## TaInO4 (C2/m, monoclinic), +0.75% strain applied along the [010] axis
PBEsol results
lowest optical-branch frequency at the BZ center (negative for an imaginary mode): 63.70 cm-1
⟨ε∞⟩: 4.279
static refractive index n(0) averaged over directions: 2.069

## AlGa2AuSb4 (C2/m, monoclinic)
MACE-MPA-0 (machine-learned potential) results
volume per atom: 24.7 Å³/atom

## PdNb2Se6 (C2/m)
r2SCAN+rVV10 results
enthalpy of formation: -0.81 eV atom⁻¹

## ordered Nb3Mo0.5W1.5 (Amm2, orthorhombic)
PBEsol results
DOS within ~0.2 eV of EF: 0.776 states/eV per atom

## WLuO4 (P2/c, monoclinic)
AM05 results
DOS within ~0.4 eV of EF: 0.435 states/eV per atom

## Cu3AsTe2Se2 (C2)
MACE-MPA-0 (machine-learned potential) results
remark: without LO-TO splitting
top zone-centre optical mode: 185 cm-1

## CaTe (F-43m), at 1.5 GPa
HISS results
computed min. direct gap: 4.287 eV

## A15 PtCr3
HSEsol results
volume per atom: 11.9 Å³/atom
expt.: volume = 13.03 Å³/atom (diffraction)